Benchmark for TbAl2Ge2 (P-3m1)

Lattice constant a: calculated: DFT-PBEsol 4.213 Å | lab: 4.238 Å (powder, X-ray diffraction)
Lattice constant c: calculated: DFT-PBEsol 6.64 Å | lab: 6.661 Å (diffraction)
Volume: calculated: CHGNet 0.3.0 (machine-learned potential) 21.18 Å³/atom; r²SCAN+rVV10 20.54 Å³/atom; vdW-DF-cx 20.49 Å³/atom; DFT (r2SCAN) 20.73 Å³/atom; DFT-PBEsol 20.41 Å³/atom | lab: 20.72 Å³/atom (diffraction)